Computed values

Calculations on β-P2W with r2SCANh yield a volume of 14.7 Å³ per atom. When P2W (Cmc21) is measured, the volume is 14.64 Å³/atom (diffraction).
Calculations on B2CMn6 (space group C2/m) with r²SCAN yield a volume of 10.3 Å³ per atom.